Calculated properties

According to r²SCAN, rhombohedral Co2Ru5 [R-3m] has a volume of 13 Å³/atom. According to r²SCAN+rVV10, triclinic ordered InTe0.5Se2.5 [P1] has a volume of 28 Å³/atom. At the r²SCAN level, tetragonal CsMn2P2 [I4/mmm] shows a volume of 24 Å³/atom. In experiments on CsMn2P2 (I4/mmm), the volume is 23.87 Å³/atom (diffraction). According to r²SCAN, LiCa2Mn2P3 [P63/mmc] has a volume of 20 Å³/atom. According to r²SCAN+rVV10, monoclinic AgCuF6S [P21] has a volume of 13 Å³/atom. At the r²SCAN+rVV10 level, triclinic MgSc2Te6W [P1] shows a volume of 29 Å³/atom. At the r²SCAN+rVV10 level, Al2MoTe4 [C2/m] shows a volume of 33 Å³/atom. According to r²SCAN+rVV10, NiRuTaTe2 [P21/m] has a volume of 20 Å³/atom. According to r²SCAN, monoclinic C3Fe2V2 [C2/m] has a volume of 9 Å³/atom. At the r²SCAN+rVV10 level, orthorhombic NiS5Si2 [Pnma] shows a volume of 20 Å³/atom. According to r²SCAN+rVV10, monoclinic GeO5W [Cc] has a volume of 11 Å³/atom. According to r²SCAN, orthorhombic MgRh3 [Imm2] has a volume of 14 Å³/atom. At the r²SCAN+rVV10 level, rhombohedral Bi3SbTe6 [R3m] shows a volume of 34 Å³/atom. At the r²SCAN level, orthorhombic FNW [Imma] (non-spin-polarized) shows a volume of 12 Å³/atom. At the r²SCAN level, cubic Fe3Ir4Sb4Ta [P-43m] shows a volume of 19 Å³/atom. According to r²SCAN+rVV10, rhombohedral ordered AlGe0.5Si0.5Te3 [R-3] has a volume of 29 Å³/atom. According to r²SCAN, trigonal Ga2Ni6V3Zn [P-3m1] has a volume of 12 Å³/atom. At the r²SCAN level, tetragonal FeSi2W [P4/nmm] shows a volume of 13 Å³/atom. According to r²SCAN+rVV10, monoclinic Hf3O7 [P21/c] has a volume of 11 Å³/atom. At the r²SCAN level, triclinic Ba2NiRuTe6 [P-1] shows a volume of 32 Å³/atom. At the r²SCAN+U level, triclinic CrCuNi2O6 [P1] shows a volume of 11 Å³/atom. At the r²SCAN level, tetragonal Co2Hf3Pd13Ti2 [P4/mmm] shows a volume of 15 Å³/atom. At the r²SCAN+rVV10 level, monoclinic Au2O4Sn [P21] shows a volume of 14 Å³/atom. At the r²SCAN level, orthorhombic CuIrNb [Pnma] shows a volume of 15 Å³/atom.